Simulation summary

r2SCAN meta-GGA gives HfMnAs(101) surface [Pnma, no. 62] a surface energy per unit area of 1.81 J m-2.
r²SCAN+U gives Zn4MnFe3O8 [P1, no. 1] an E_f of -1.60 eV/atom.
r²SCAN with spin-orbit coupling in second variation predicts that YFe3 [R-3m, no. 166] has an orbital magnetic moment of the most magnetic atom (r2SCAN) of 0.036 Bohr magnetons.
r2SCAN meta-GGA gives Re3OsN [Pmma] a net magnetization of 0.00 Bohr magnetons per atom.
r2SCAN meta-GGA predicts that CuAl3O6 [Pc, no. 7] has a highest magnetic moment on any atom of 0.96 Bohr magnetons, a saturation magnetization of 0.00 T and an energy by which FM order is favored over the best competing order of -30 meV per magnetic atom.
r²SCAN+rVV10 gives ordered CdTe0.8Se0.2 [P3m1, no. 156] a G-modulus of 13 GPa and a Young's modulus of 36 GPa.
r2SCAN meta-GGA predicts that Mn4Fe5 [I4/mmm, no. 139] has a net magnetization of 0.28 Bohr magnetons per atom.
PBEsol+DMFT at 600 K, paramagnetic predicts that InV2O6 [P21/m, no. 11] (double counting: following, bands: pbesol, kelvin: 600) has a PM-state E_gap (DMFT) of 0.0 eV, a DMFT mass renormalization of 1.75, a Sommerfeld coefficient γ per formula unit from DMFT of 25.2 mJ/(mol K²), a largest long-lived local moment along one axis in paramagnetic DMFT of 0.39 Bohr magnetons and a highest DMFT-calculated instantaneous local moment along the quantization axis of 1.49 Bohr magnetons.
AFQMC on the volume (with the RPA's size correction) gives K2NiF4-type Ca2GeO4 a B0 (AFQMC) of 160 GPa, an AFQMC equilibrium volume of 11.70 Å³/atom and an AFQMC volume correction of 0.5 %. When Ca2GeO4 (Pnma) is measured, the volume is 14.46 Å³/atom (295 K, diffraction).
r²SCAN+rVV10 gives InSbO3 [P21, no. 4] a net magnetization of 0.00 Bohr magnetons per atom.
r2SCAN meta-GGA gives Ta2MnC [P63/mmc, no. 194] a cell volume per atom of 14.5 Å³/atom.
r2SCAN meta-GGA predicts that Ba8Mn8O21 [C2, no. 5] has a highest magnetic moment on any atom of 3.08 Bohr magnetons, a saturation magnetization of 0.00 T and an energy by which FM order is favored over the best competing order of -60 meV per magnetic atom.
r²SCAN+rVV10 gives CuAu2TiSe4 [P21/m, no. 11] an E_f of -0.52 eV/atom.
r2SCAN meta-GGA predicts that Pr5NiPb3 [P63/mcm, no. 193] has an E_f of -0.64 eV/atom.
r²SCAN+rVV10 gives CoGa2Se3 [C2/m] an E_f of -0.49 eV/atom.
r²SCAN+U gives LiCa2Cu4FeO8 [P-4m2, no. 115] an E_f of -1.61 eV/atom.
r2SCAN meta-GGA gives MgPdC [P3, no. 143] a net magnetization of 0.00 Bohr magnetons per atom.
r2SCAN meta-GGA gives Ag2NbO3 [C2/m, no. 12] an E_f of -1.68 eV/atom.
r2SCAN meta-GGA predicts that Na2Ni3TiO6 [C2/m, no. 12] has a highest magnetic moment on any atom of 1.60 Bohr magnetons, a saturation magnetization of 0.00 T and an energy by which FM order is favored over the best competing order of -53 meV per magnetic atom.
r2SCAN meta-GGA predicts that Sc2MnFeRu2(110) surface [Ama2, no. 40] has a work function Φ of 3.55 eV.
r²SCAN+rVV10 gives Ag2HgGeTe4 [I-4, no. 82] an E_f of -0.09 eV/atom.
r2SCAN meta-GGA predicts that Ge3MoN4 [C2, no. 5] has a cell volume per atom of 13.5 Å³/atom.
r2SCAN meta-GGA predicts that Nb2Cr2Mn2Ga3C3 [C2/c] has a mass density of 7.24 g/cm^3, a decomposition energy (negative if stable) of 45 meV atom⁻¹, a crystal binding energy relative to isolated atoms of 5.09 eV/atom and a D(EF) of 0.39 per eV per atom.
r²SCAN+rVV10 predicts that CuTaF8 [P21212] has an E_f of -2.75 eV/atom.